Computed values

wurtz-stannite Cu2MgS4Si by GLLB-SC → computed smallest direct gap 3.838 eV [observed: band gap 3.2 eV (powder, UV/Vis/NIR diffuse reflectance)]